1. K₂Hf₂O₅ (C2/m): DFT-r2SCAN volume 17.9 Å³ per atom
2. RuRh (P3̄m1), [112̄0] axis strained uniaxially by +3%: DFT-PBEsol volume 13.6 Å³ per atom
3. CsZnAs₃O₆ (R3): DFT-PBEsol volume 18.2 Å³ per atom
4. MgSnPAs (I2₁2₁2₁): DFT-r2SCAN volume 26.2 Å³ per atom
5. MgCd₄S₃Te₂ (R3m), [0001] axis strained uniaxially by +1.5%: DFT-HSE06 volume 29.0 Å³ per atom
6. gamma-FeSi₂: MACE-MPA-0 (machine-learned potential) volume 13.1 Å³ per atom [experiment: FeSi2 (P4/mmm): volume 12.47 Å³/atom (diffraction)]
7. RbCo₃O₆ (C2/m), +2% isotropic strain within the (010) plane: DFT-PBEsol volume 13.7 Å³ per atom
8. MnRu₂Ga (R3̄m), +1.5% isotropic strain within the (101̄0) plane: DFT-PBEsol volume 13.2 Å³ per atom
9. Ba₂LaTaO₆ (P2₁/c), +2.4% isotropic strain within the (010) plane: DFT-PBEsol volume 16.3 Å³ per atom
10. HfZr2VN4 (Cm), -0.75% uniaxial strain along [100]: PET-OMat-S (machine-learned potential) volume 11.2 Å³ per atom
11. Cr4Zn2CAs (P-3m1): DFT-r2SCAN (remark: doubtful) volume 13.7 Å³ per atom
12. ordered Ta₀.₅Nb₀.₅O₂ (Pmn2₁), at 5 gigapascals: DFT-PBEsol volume 11.5 Å³ per atom
13. BiBr₃ (P2₁/c), [010] axis strained uniaxially by -1%: rev-vdW-DF2 volume 35.4 Å³ per atom [experiment: unstrained BiBr3 (C2/m): volume 36.37 Å³/atom (diffraction)]
14. Nd₂FeNiO₆ (P4/mmm): PET-OMat-S (machine-learned potential) volume 11.5 Å³ per atom
15. Ba₃Sr₃SnPb₂Ge₃ (C2): r2SCAN+SOC volume 34.8 Å³ per atom
16. PtF₂ (P4₂/mnm): DFT-PBEsol (remark: doubtful: a missing or small moment may come from starting with too little spin, or none) volume 13.8 Å³ per atom
17. CuInSn2O6 (R3), -1.5% uniaxial strain along [0001]: DFT-r2SCAN volume 12.3 Å³ per atom
18. Rb₅CuO₂Te (P4/mmm): SevenNet-0 (machine-learned potential) volume 34.0 Å³ per atom
19. V₃Se (I4̄2m), [001] axis strained uniaxially by +1.5%: DFT-r2SCAN volume 13.7 Å³ per atom
20. CuNb₂O₆ (P4₂/mnm): CHGNet 0.3.0 (machine-learned potential) volume 11.8 Å³ per atom [experiment: CuNb2O6 (Pbcn): volume 11.26 Å³/atom (diffraction)]
21. CsKNa₂Mg₄As₄ (I4mm): PET-OMAD-S (machine-learned potential) volume 26.7 Å³ per atom
22. FeBi2O6 (Pnnm), at 20 GPa: DFT-PBEsol (remark: doubtful) volume 11.4 Å³ per atom
23. MnGeBr4 (C2/m): rVV10 volume 28.5 Å³ per atom
24. Mg₃LiAg₂ (P4/mmm): DFT-PBEsol volume 18.2 Å³ per atom